Calculated properties

Cr$_{3}$Si in Pm-3n, No. 223 / GGA-PBE / bulk modulus: 246 GPa
La2Cu2In in P4/mbm / GGA-PBE / lattice constant a: 7.915 Å / lattice constant c: 3.928 Å / density: 7.014 g/cm³ / mean distance to the nearest neighbour: 2.882 Å; vs experiment: a = 7.808, c = 4.001 Å (X-ray diffraction)
MgZnO2 in R3m, +1.6% biaxial strain in the (0001) plane, other dimensions held / PET-MAD-S 1.6 (machine-learned potential) / energy relative to the unstrained cell: 6.075 meV/atom / mean in-plane stress, positive in tension: 4.927 GPa
Li$_{8}$GeO$_{6}$ in P6$_{3}$cm, No. 185, +1% uniaxial strain along [1-100] / PET-OMat-S (machine-learned potential) / volume: 9.6 Å³/atom; vs experiment: unstrained Li8GeO6 (P63cm): volume 9.37 Å³/atom (diffraction)